Calculated properties

## LiBa$_2$RuO$_6$ (lithium barium ruthenium oxide) (space group Fm$\bar{3}$m)
WC results
volume: 12.9 Å³ per atom

## L12 Rh$_3$Ta (space group Pm$\bar{3}$m), -2.4% uniaxial strain parallel to [110]
PET-OMAD-S (machine-learned potential) results
volume: 14.0 Å³ per atom
measured: unstrained Rh3Ta (Pm-3m): volume = 14.38 Å³/atom (diffraction)

## KMg$_4$P$_3$ (potassium magnesium phosphide) (space group R$\bar{3}$m)
DFT (r2SCAN) results
volume: 23.3 Å³ per atom

## W5Fe (space group P4/mmm)
hybrid DFT (HSE06) results
volume: 15.3 Å³ per atom

## GaAl3N2As2 (space group Cmm2)
rSCAN results
volume: 15.8 Å³ per atom

## YLaCN$_2$O$_2$ (space group P3m1), under 5 GPa pressure
DFT (PBEsol) results
volume: 14.4 Å³ per atom

## intermetallic Ba$_2$NaIn (space group Fm$\bar{3}$m)
DFT (LDA) results
volume: 37.3 Å³ per atom

## ordered PtSSe$_{0.5}$Te$_{0.5}$ (space group P3m1)
rVV10 results
volume: 21.7 Å³ per atom

## Ti3Nb3Pt2 (space group Pmm2)
DFT (LDA) results
volume: 16.0 Å³ per atom

## RbScMnCl$_6$ (rubidium scandium manganese chloride) (space group P312)
r2SCAN+rVV10 results
volume: 29.2 Å³ per atom

## RbGeH3 (space group P21/m)
HISS results
volume: 19.0 Å³ per atom

## Na$_2$ScF$_5$ (sodium scandium fluoride) (space group Immm), under 6 GPa pressure
DFT (r2SCAN) results
volume: 12.9 Å³ per atom

## ScMgAlO$_4$ (scandium magnesium aluminum oxide) (space group R3m)
rigid-ion Morse (force field) results
volume: 10.8 Å³ per atom

## CaB$_2$S$_4$ (space group Cccm)
r2SCAN+rVV10 results
volume: 17.7 Å³ per atom

## IrRhPt10 (space group I4/mmm), at 4.5 GPa
DFT (PBEsol) results
volume: 14.6 Å³ per atom

## LaYPt2B2N2 (space group P4mm)
revTPSS results
volume: 13.7 Å³ per atom

## BaTiAs$_2$ (barium titanium arsenide) (space group P6$_3$/mmc), under biaxial strain of +3.6% in the (0001) plane
HISS results
volume: 25.5 Å³ per atom

## RaCu$_2$Cl$_6$ (radium copper chloride) (space group Immm)
DFT (r2SCAN) results
remark: doubtful: it relaxed to a cell whose proportions differ from the given one's by over 8%
volume: 25.3 Å³ per atom

## WSi2C3 (space group P63mc)
r2SCAN+SOC results
volume: 11.2 Å³ per atom

## In2GaAlP4 (space group Pm), -1% uniaxial strain along [010]
PET-OMAD-S (machine-learned potential) results
volume: 22.7 Å³ per atom

## HgNa$_2$SiS$_3$Se (space group Cm)
hybrid DFT (HSE06) results
volume: 23.7 Å³ per atom

## NbCu5 (space group Cmmm)
r2SCAN+rVV10 results
volume: 12.5 Å³ per atom

## InGa3N4 (space group P-43m), -1% uniaxial strain along [110]
DFT (PBEsol) results
volume: 12.3 Å³ per atom

## bismuth scandate (space group R3c)
DFT (PBEsol) results
volume: 13.5 Å³ per atom
measured: BiScO3 (C2): volume = 13.73 Å³/atom (diffraction)